First-principles data

Formula  Symmetry  Case  Functional  Computed E<sub>gap</sub> [eV]  observed
tetragonal AsGaInSb  P4mm  +1.5% biaxial strain in the (001) plane, other dimensions held  DFT-r2SCAN  0.00  -
monoclinic Br<sub>2</sub>CdI<sub>2</sub>Pb  C2/m  +3.38% shear strain between [010] and [001]  rVV10  2.07  -
tetragonal Bi<sub>2</sub>O<sub>2</sub>Se  I4/mmm  -  GAM  0.22  -
Fe2O3  R-3c  -  vdW-DF2  0.00  band gap 2.0 eV (hematite (corundum type), literature experiment)
GaB3N4  Pm  -  DFT-HSE06  3.74  -
tetragonal GeSiY<sub>2</sub>Zr<sub>2</sub>  P4mm  -  DFT-HSE06  0.00  -
monoclinic CaI<sub>4</sub>Tl<sub>2</sub>  C2/m  -3.6% uniaxial strain along [010], other dimensions held  GW (G0W0 from r2SCAN)  3.74  -
rhombohedral Al<sub>3</sub>NiPt<sub>2</sub>  R3m  +1% biaxial strain in the (11-20) plane  DFT-HSE06  0.00  -